## CuBiNF (P3m1)
BLYP results
remark: without LO-TO splitting
top optical phonon: 565 cm⁻¹

## ScTiN$_{2}$ (P4/mmm), at 10 GPa
r2SCAN meta-GGA results
remark: without LO-TO splitting
top optical phonon: 636 cm⁻¹

## V$_{2}$MnCoAs$_{2}$ (R3m), -1.5% biaxial strain in the (11-20) plane
PET-OMat-S (machine-learned potential) results
remark: without LO-TO splitting
top optical phonon: 335 cm⁻¹

## HfZr$_{4}$O$_{10}$ (I4/m), +1.5% biaxial strain in the (100) plane
SevenNet-l3i5 (machine-learned potential) results
remark: without LO-TO splitting
top optical phonon: 611 cm⁻¹

## ScSi$_{2}$TaO$_{8}$ (I-4)
MACE-MPA-0 (machine-learned potential) results
remark: without LO-TO splitting
top optical phonon: 843 cm⁻¹

## Au$_{3}$Cu$_{3}$In$_{2}$ (Amm2)
PET-OMAD-S (machine-learned potential) results
remark: without LO-TO splitting
top optical phonon: 181 cm⁻¹

## rutile SnO$_{2}$ (P4$_{2}$/mnm)
LAK results
remark: without LO-TO splitting
top optical phonon: 761 cm⁻¹
measured: highest zone-centre phonon 779.2 cm⁻¹ (rutile, powder, Raman)

## Hf2Fe4InAs (R-3m)
MACE-MPA-0 (machine-learned potential) results
remark: without LO-TO splitting
top optical phonon: 229 cm⁻¹

## GeHf2N4 (P21/m)
DFT (PBEsol) results
remark: without LO-TO splitting
top optical phonon: 880 cm⁻¹

## Y$_{2}$GaInN$_{4}$ (R3m)
DFT (PBEsol) results
remark: without LO-TO splitting
top optical phonon: 587 cm⁻¹

## Ge3Si3N8 (R3)
MACE-MPA-0 (machine-learned potential) results
remark: without LO-TO splitting
top optical phonon: 877 cm⁻¹

## diamond-cubic Ge
r2SCAN meta-GGA results
remark: without LO-TO splitting
top optical phonon: 298 cm⁻¹
measured: highest zone-centre phonon 300.7 cm⁻¹ (diamond, single crystal, 298 K, Raman scattering)